Simulation summary

| Compound | Space group | Theory | Result | experiment |
|---|---|---|---|---|
| F5LiMn2 | I4_1/amd | r²SCAN+U | magnetization M 0.00 μB per atom | - |
| kesterite-type copper nickel tin sulfide | - | PBE | volume per atom 19.4 Å³ per atom | - |
| BaSrTiO4 | Cmcm | an optimally tuned hybrid with spin-orbit coupling | calculated bandgap 6.16 eV | - |
| Ag3F12K5 | R-3 | HSE06 | E_g (HSE06) 1.15 eV | - |
| MgNiO6Pt2 | Cmmm | r²SCAN+U | mass density 8.93 g/cm^3 | - |
| GeO6SrTe | P312 | r²SCAN+rVV10 | volume per atom 13.3 Å³ per atom | volume 13.34 Å³/atom (diffraction) |
| F5Mn2 | Cmmm | r²SCAN+U | mass density 3.31 g/cm^3; signed distance to the hull of all other phases (positive above) 17 meV/atom; DOS at E_F 0.12 per eV per atom | F5Mn2 (phase not stated): density 3.86 g/cm³ (powder, directly measured, not X-ray) |
| GeSiW4 | I422 | r2SCAN | enthalpy of formation 0.12 eV per atom | - |
| LaLiP2Sn | P2_1/m | r2SCAN | magnetization M 0.00 μB per atom | - |
| AlB2F2Li2 | R3m | PBE | enthalpy of formation -1.44 eV per atom | - |
| Cr3Se4 | C2/m | PBE | mass density 5.88 g/cm^3; signed distance to the hull of all other phases (positive above) 2 meV/atom; cohesive energy 3.76 eV per atom; DOS at E_F 0.26 per eV per atom | density 5.818 g/cm³ (monoclinic, NiAs-related, X-ray density, X-ray diffraction) |
| gallium(I) bromide (GaBr) | Pnma | r²SCAN+rVV10 | mass density 4.69 g/cm^3; cohesive energy 2.78 eV per atom | - |
| KLaO4V | P4/nmm | r²SCAN+rVV10 | enthalpy of formation -3.03 eV per atom | - |
| SSb2Te2 | R-3m | HSE06 | calculated bandgap 0.46 eV | - |
| As4Ba2Mn2Sn | Ibam | r2SCAN | largest atom-resolved magnetic moment 3.97 μB; saturation magnetization 0.00 T; ferromagnetic stabilization energy relative to the lowest competing magnetic order -275 meV per magnetic atom | - |
| O12Y4Zr3 | P-1 | HSE06 | calculated minimum direct band gap 6.01 eV; mass density 5.45 g/cm^3; signed distance to the hull of all other phases (positive above) -14 meV/atom | - |